{"formula": "Cu3Sn", "sg": "P63/mmc", "case": "+1% biaxial strain in the (0001) plane", "xc": "r2SCAN+SOC", "DOS within ~0.2 eV of EF [states/eV per atom]": 0.280, "ΔE vs. the undeformed cell [meV per atom]": 1.587, "average in-plane stress (σxx + σyy)/2 (tensile > 0) [GPa]": 1.751}
{"formula": "BaHfN2", "sg": "P4/nmm", "measured": "a = 4.128, c = 8.382 Å (powder, diffraction)", "xc": "r²SCAN", "crystal density [g/cm^3]": 7.968, "average nearest-neighbor distance ⟨dNN⟩ [Å]": 2.229, "a-axis lattice constant [Å]": 4.132, "cell length c [Å]": 8.393, "mean distance between the hafnium site and the 5 closest atoms [Å]": 2.145}
{"formula": "Sr2O5I", "sg": "C2", "xc": "r²SCAN", "remark": "without LO-TO splitting", "highest optical phonon frequency at Γ [cm-1]": 688}
{"formula": "Fe3GaAl2", "sg": "P4/mmm", "case": "(001) plane strained biaxially by -1.2%", "xc": "GGA-PBEsol", "a-axis lattice constant [Å]": 2.817, "cell length c [Å]": 8.644, "crystal density [g/cm^3]": 7.052, "average nearest-neighbor distance ⟨dNN⟩ [Å]": 2.450, "shortest Ga–neighbor distance in the first coordination shell [Å]": 2.452, "maximum first-shell bond length around gallium [Å]": 2.452}
{"formula": "ScAl3N4", "sg": "Amm2", "case": "(010) plane strained biaxially by +2%", "xc": "HSE", "calculated VBM–CBM gap [eV]": 4.09}
{"formula": "SrZn2Ge2", "sg": "C2/m", "xc": "vdW-DF-cx", "remark": "doubtful", "isotropically averaged Drude plasma energy [eV]": 2.068}
{"formula": "Ac4N2Te3", "sg": "C2/m", "xc": "r²SCAN", "remark": "without LO-TO splitting", "highest optical phonon frequency at Γ [cm-1]": 531}
{"formula": "GeAs2STe3", "sg": "R3m", "case": "with the lattice vectors of GeSb2STe3", "xc": "LDA", "calculated VBM–CBM gap [eV]": 0.00}
{"formula": "MnIr2", "sg": "Cmmm", "case": "uniaxial [010] strain of +3.6%", "xc": "r2SCAN+rVV10", "DOS within ~0.2 eV of EF [states/eV per atom]": 0.919, "spin polarization around the Fermi energy [%]": 54.12, "highest spin moment of any atom [μ_B]": 3.482, "ΔE vs. the undeformed cell [meV per atom]": 16.62, "uniaxial stress σ (positive in tension) [GPa]": 10.63}
{"formula": "CuO", "sg": "F-43m", "case": "uniaxial [110] strain of -1.2%", "measured": "unstrained CuO (monoclinic (tenorite), C2/c): highest zone-centre phonon = 625 cm⁻¹ (powder, 300 K, Raman spectroscopy)", "xc": "GGA-PBEsol", "remark": "without LO-TO splitting", "highest optical phonon frequency at Γ [cm-1]": 328}
{"formula": "Pb2SnNbO6", "sg": "R3m", "xc": "SOGGA", "mean atomic volume [Å³/atom]": 13.9}
{"formula": "Fe6PbSi", "sg": "P4/mmm", "xc": "PET-OMat-S (machine-learned potential)", "mean atomic volume [Å³/atom]": 12.7}
{"formula": "Ti2N", "sg": "R-3m", "case": "under 8 GPa", "xc": "SCAN+rVV10", "DOS within ~0.2 eV of EF [states/eV per atom]": 0.769, "average band velocity magnitude at EF [10⁵ m/s]": 3.176}
{"formula": "Li2O", "sg": "Fm-3m", "case": "-0.5% uniaxial strain along [001]", "xc": "GGA-PBEsol", "lowest zone-centre optic mode frequency (negative when imaginary) [cm-1]": 454.1, "Tr(κL)/3 at 300 K [W/(m·K)]": 21.37, "κL (⊥ c, 300 K) [W/(m·K)]": 21.54, "κL along the c axis at 300 K [W/(m·K)]": 21.03, "lattice thermal conductivity (κxx + κyy + κzz)/3 at 300 K with one isotope per element [W/(m·K)]": 22.11}
{"formula": "half-Heusler ZrIrAs", "sg": "F-43m", "xc": "WC", "formation energy [eV atom⁻¹]": -0.93}
{"formula": "Fe2CoNi", "sg": "F222", "xc": "HSE", "DOS within ~0.4 eV of EF [states/eV per atom]": 0.364, "spin polarization around the Fermi energy [%]": -39.35, "highest spin moment of any atom [μ_B]": 3.262}